{"compound": "rock salt strontium telluride", "system": "Va_Te⁰, Te-rich limit, 32-atom supercell", "method": "DFT-r2SCAN", "formation energy [eV]": 4.7}
{"compound": "α-quartz SiO2", "space_group": "P3221", "system": "(0001) surface, 5.5 Å film", "method": "DFT-PBEsol", "conduction band minimum below the vacuum level [eV]": 4.7, "observed": "SiO2 (amorphous): electron affinity = 0.9 eV (300 K, approximate)"}
{"compound": "orthorhombic Cu₂Zn(0 0 1) surface", "space_group": "Cmcm, No. 63", "system": "film 9.2 angstroms in thickness", "method": "WC", "remark": "doubtful: it includes the strain energy of another functional's geometry", "surface energy [J m-2]": 1.6}
{"compound": "triclinic ordered BaSe₀.₇₅S₁.₂₅", "space_group": "P1, No. 1", "method": "DFT (LDA)", "avg. NN distance (S) [Å]": 2.215}
{"compound": "SnSb2Te4", "space_group": "R-3m", "method": "rev-vdW-DF2", "remark": "doubtful: the gap is so narrow that the bands may be crossed or inverted", "theoretical smallest direct gap [eV]": 0.063}
{"compound": "triclinic GaAl₅P₄Sb₂", "space_group": "P1, No. 1", "system": "Ge_Sb (next to 4 Al), sublattice concentration 1/4", "method": "DFT-r2SCAN", "remark": "doubtful", "substitutional energy [eV]": 0.5}
{"compound": "2H ε-gallium selenide", "system": "free-standing 2D crystal, layer number N = 1", "method": "PBE+D3(BJ)", "CBM effective mass [m₀]": 0.16}
{"compound": "ThOSe", "space_group": "P4/nmm", "system": "(100) surface, 8.0 Å film", "method": "DFT-PBEsol", "theoretical smallest direct gap [eV]": 1.682, "observed": "bulk ThOSe (P4/nmm): band gap = 1.65 eV (single crystal, single-crystal optical absorption)"}
{"compound": "tetragonal MgTiCo₆C₂", "space_group": "P4/mmm, No. 123", "system": "Ti_Co⁰ (site 1 of 3), 40-atom simulation cell, with respect to the elemental phases", "method": "DFT-PBEsol", "formation energy [eV]": 1.0}
{"compound": "rhombohedral ordered MgAl₀.₅In₁.₅S₄", "space_group": "R3̄m, No. 166", "method": "DFT-PBE", "CBM effective mass [m₀]": 0.39}
{"compound": "P-gold(I) bromide", "system": "Pb_Au, doped at 1 in 16, biaxially strained by -1.6% in the (001) plane", "method": "PBE+D3(BJ)", "substitutional energy [eV]": -0.2}
{"compound": "thorite (thorium silicate)", "system": "(1 1 0) slab, film 10.1 angstroms in thickness", "method": "DFT-HSE06", "conduction band minimum below the vacuum level [eV]": 2.3}
{"compound": "AlF3", "space_group": "Pm-3m", "system": "neutral Al vacancy, 32-atom cell", "method": "DFT-PBE", "average nearest-neighbor outward relaxation at the defect site [Å]": 0.022, "maximum host-atom displacement [Å]": 0.022}
{"compound": "Sc2AlGaO6", "space_group": "R3", "method": "GW (G₀W₀@PBE)", "theoretical band-gap energy [eV]": 6.7}
{"compound": "Na3VO4", "space_group": "I-42m", "system": "neutral V vacancy, 32-atom cell", "method": "DFT-PBEsol", "average nearest-neighbor outward relaxation at the defect site [Å]": -0.464, "maximum host-atom displacement [Å]": 1.405}
{"compound": "cubic tungsten trioxide", "system": "Hᵢ⁰, supercell of 32 atoms", "method": "TPSS", "net spin magnetic moment per cell [μ_B]": 1, "max. atomic spin moment m_s [μ_B]": 0.371}
{"compound": "molybdenum digermanide", "system": "film with its surfaces parallel to the (001) planes, ca. 12 Å thick, outermost germanium exchanged for aluminum", "method": "DFT (LDA)", "theoretical band-gap energy [eV]": 0.0}
{"compound": "monoclinic ordered AlP₀.₅As₀.₂₅Sb₀.₂₅(0 1 0) surface", "space_group": "Cm, No. 8", "system": "film 6.1 angstroms in thickness", "method": "PET-OMAD-S (machine-learned potential)", "surface energy [J m-2]": 0.8}
{"compound": "ZrWC₂", "system": "film with its surfaces parallel to the (112̄0) planes, around 9 Å in thickness, indices relative to the ordered structure's axes, outermost W exchanged for Mo", "method": "DFT (LDA)", "work function Φ [eV]": 3.6}
{"compound": "Ge3Sn", "space_group": "C2/m", "method": "DFT-PBEsol", "electronic density of states near the Fermi level (within about 0.2 eV) [states/eV per atom]": 0.099}
{"compound": "monoclinic ordered Sr₀.₅Ca₀.₅Cd₂Sb₂(0 1 0) surface", "space_group": "C2/m, No. 12", "system": "film 4.7 angstroms in thickness", "method": "DFT-PBEsol", "theoretical smallest direct gap [eV]": 1.369}
{"compound": "tetragonal CuAuSn(0 0 1) surface", "space_group": "I4/mmm, No. 139", "system": "film 6.4 angstroms in thickness", "method": "DFT-r2SCAN", "remark": "doubtful: it includes the strain energy of another functional's geometry", "surface energy [J m-2]": 0.7}
{"compound": "trigonal TaWS₃Te", "space_group": "P3m1, No. 156", "method": "DFT (LDA)", "remark": "doubtful", "electronic density of states near the Fermi level (within about 0.4 eV) [states/eV per atom]": 0.391}
{"compound": "tetragonal zirconium nitride", "space_group": "I4/mmm, No. 139", "system": "Sc_Zr, doped at 1 in 16, biaxially strained by +3% in the (001) plane", "method": "DFT-PBE", "a-axis length [Å]": 3.348, "cell parameter along the c axis [Å]": 4.537, "doped-site bond distance d_avg, averaged over the 6 nearest neighbours [Å]": 2.320, "ΔV_atom/V_atom [%]": -0.090}